At the Meep, on r2SCAN level, tetragonal Al2IrRe2 [I4/mmm] shows a dense-line contrast of the mask of 95.4 % and a two-pitch best-focus delta of the mask of 5.9 nm.
At the DFT-HSE06 level, monoclinic Pt2Pd3K4Cs6C10 [C2/m] shows a calculated electronic band gap of 2.05 eV.
At the r2SCAN+rVV10 level, Au3TaTe4 [P-43m] (temperature: 300) shows a c-axis κ_lat at 300 K from first-principles Boltzmann transport (r²SCAN) of 1.84 W m⁻¹ K⁻¹.
At the Boltzmann equation in r2SCAN+U level, monoclinic MoBaO4 [P2_1/c] (temperature: 300) shows an average lattice thermal conductivity at 300 K from the Boltzmann transport equation with r2SCAN+U of 0.77 W m⁻¹ K⁻¹, a smallest principal value of the lattice thermal conductivity tensor at 300 K from the Boltzmann transport equation with r²SCAN+U of 0.58 W m⁻¹ K⁻¹, a κL,max/κL,min at 300 K from the r²SCAN+U phonon BTE of 1.51, a r2SCAN+U average phonon linewidth-to-frequency ratio at 300 K of 5.3 % and a r2SCAN+U coherence fraction κC/(κP + κC) at 300 K of 54 %.
At the the Bethe-Salpeter equation (on r2SCAN's bands, from G0W0's gap) level, monoclinic TaBi2YBa4O12 [P2/m] shows a calculated first bright exciton energy (based on the G0W0 gap) of 2.02 eV.
According to Boltzmann equation in r2SCAN, orthorhombic ZnGeN2 [Pna2_1] (temperature: 300) has a r2SCAN direction-averaged lattice thermal conductivity κL at 300 K of 64.0 W m⁻¹ K⁻¹, a lattice contribution to the thermal conductivity along the least conducting axis at 300 K, calculated by solving the BTE with the r²SCAN functional of 60.24 W m⁻¹ K⁻¹, a highest-to-lowest directional ratio of lattice thermal conductivity κl at 300 K obtained by solving the BTE with r2SCAN force constants of 1.11, a mean relative spectral width of the phonon modes at 300 K from Boltzmann transport theory at the r²SCAN level of 0.72 % and a coherence fraction κC/(κP + κC) at 300 K from r2SCAN BTE calculations of 0.33 %.
At the r2SCAN, initial state alone level, rhombohedral Nb2O3F3 [R-3m] (element: Nb) shows a mean Nb 3d5/2 core-electron binding energy (CEBE) neglecting final-state effects of 205.82 eV and a span of 3d5/2 core-level energies over all niobium sites without final-state effects of 0.00 eV.
According to DFT-r2SCAN, trigonal InLiSeS [P3m1] has a mean atomic volume of 20.3 Å³/atom.
At the r2SCAN+U level, monoclinic Ti3Cu2O8 [C2/m] shows a ΔHf of -2.45 eV per atom.
At the G0W0@r2SCAN, with spin-orbit coupling where it matters, at 300 K level, Hg2GeTe4 [I-42m] (start: r²SCAN, carriers: electrons) shows an n-type DOS effective mass md* at the G₀W₀ level of 0.13 m_0.
According to an independent-particle absorption spectrum (r2SCAN, shifted to HSE06's gap), tetragonal Mo2MgO6 [P4_2/mnm] (remark: by direct transitions alone, 0.24 eV above the indirect gap) has an E(α = 1 μm⁻¹) of 2.50 eV.
At the DFT-r2SCAN level, rhombohedral NiCo3Hf2 [R-3m] shows a mass density of 12.01 g/cm^3, an atomization energy per atom of 5.58 eV per atom and a D(EF) of 0.70 per eV per atom.
According to r2SCANh, rhombohedral Sn3GeS4 [R3] has a ΔHf of -0.38 eV per atom.
According to DFT-r2SCAN, ScTaB4 [P6/mmm] has an rms Fermi velocity of 7.70 10⁵ m/s.
According to DFT-r2SCAN, monoclinic Ni3Fe3B2 [P2_1] has a magnetization M of 1.04 μB/atom.
At the a thermal average over PBEsol's bands (fitted to HSE06's, with spin-orbit coupling) level, Rb3Au2Br [I4/mmm] shows a hole conductivity effective mass (HSE06 bands) of 1.952 m_0.
According to DFT-PBEsol, rhombohedral Cu3Ir2 [R-3m] has a mass density of 15.03 g/cm^3, a decomposition energy (negative if stable) of 72 meV/atom and a D(EF) of 0.61 per eV per atom.
According to DFT-r2SCAN, tetragonal CdMgS2 [P-4m2] has a magnetization M of 0.00 μB/atom.
At the DFT-r2SCAN level, monoclinic MnCu2S2 [C2] shows a mean atomic volume of 17.2 Å³/atom.
According to Boltzmann equation in the hybrid HSE06, Al2Ge2O7 [P-1] has a wave-like tunneling fraction of κL at 300 K from the Boltzmann transport equation with HSE06 of 4.72 %, a HSE06 Boltzmann-transport lattice thermal conductivity anisotropy (highest/lowest direction) at 300 K of 1.24, a HSE06 Boltzmann-transport lattice thermal conductivity κl along the poorest-conducting direction at 300 K of 12.29 W m⁻¹ K⁻¹, a mean frequency-normalised phonon linewidth at 300 K from HSE06 Boltzmann transport of 1.09 % and a HSE06 lattice thermal conductivity κ_lat at 300 K, averaged over x, y and z of 13.5 W m⁻¹ K⁻¹.
According to Boltzmann equation in PET-MAD, on a structure that the potential relaxed and DFT didn't, trigonal ZnMgAsI [P-3m1] (temperature: 300) has an average κL at 300 K (MLIP, BTE) of 1.78 W m⁻¹ K⁻¹, a phonon thermal conductivity in the direction of highest conductivity at 300 K from Boltzmann transport calculations with an ML potential of 2.43 W m⁻¹ K⁻¹, an isotopically pure mean κL at 300 K (MLIP, BTE) of 1.79 W m⁻¹ K⁻¹, a MLIP-predicted mean relative line width of the phonon modes at 300 K from the Peierls-Boltzmann equation of 5.09 %, a proportion of lattice thermal conductivity due to interband phonon tunnelling at 300 K (Boltzmann transport, machine-learned interatomic potential) of 10.39 % and a relative contribution of four-phonon processes to the scattering of heat-carrying modes at 300 K, from the Boltzmann transport equation with a machine-learned potential of 7.2 %.
According to r2SCAN+rVV10, orthorhombic Al2BaSi2 [Pnma] has a mean atomic volume of 23.2 Å³/atom. As measured, Al2BaSi2 (Pnma) has a volume of 23.17 Å³/atom (90 K, diffraction).
According to HSE06+D3, monoclinic SnSbSe2F [P2_1/m] has a mean atomic volume of 24.2 Å³/atom.
At the DFT-r2SCAN level, orthorhombic Os2Pa [C222_1] (spin polarization neglected) shows a mean atomic volume of 17.9 Å³/atom.